Computed values

Crystal; Space group; System; lab value; Functional; Result
Sc5BSe4; I4/m, no. 87; v_Se^{×} defect; -; r2SCAN; M_tot(with vacancy) − M_tot(pristine) 0.00 Bohr magnetons
monoclinic BiBaO3; C2/m, no. 12; -; -; HSE06 with spin-orbit coupling; "minimum direct gap minus fundamental gap from HSE06 with spin-orbit coupling 1.12 eV; HSE06 energy gap without minus with spin-orbit interaction 0.09 eV"
SrCaYBiO6; P-1; -; -; r2SCAN+rVV10; "shear elastic modulus 69 GPa; elastic modulus 177 GPa"
InBiO4; P21/c, no. 14; -; -; r2SCAN; E_form -1.30 eV/atom
Bi2Zr3Te; P63/mmc, no. 194; -; -; r2SCAN+rVV10; E_form -0.57 eV/atom
Ni4V3As4; Pm, no. 6; (100) face; -; r2SCAN; "E_ad of H using r²SCAN -0.32 eV; E_ads of CO (r2SCAN) -1.442 eV; r²SCAN adsorption energy difference ΔE_H − ΔE_CO 1.12 eV"
C4H6O5N6; P21, no. 4; -; volume = 10.02 Å³/atom (173 K, diffraction); r2SCAN+rVV10; volume 9.4 Å³/atom
Ta5Mo; P4/mmm; -; -; r2SCAN; volume 17.6 Å³/atom
ordered Mg0.125Zn0.875Se; F-43m, no. 216; start: r²SCAN; -; GW (G₀W₀@r2SCAN); calculated VBM–CBM gap 2.81 eV
LiAlSe2; I-42d; -; LiAlSe2 (Pna21): band gap = 3.6 eV (powder, optical band gap); HSE06; calculated VBM–CBM gap 3.93 eV
ZrMgO3; R3c, no. 161; (10-14) face; -; r2SCAN; surface energy γ 1.75 J/m^2
TlPd2Te; Pbcm, no. 57; -; -; r2SCAN+rVV10; volume 21.2 Å³/atom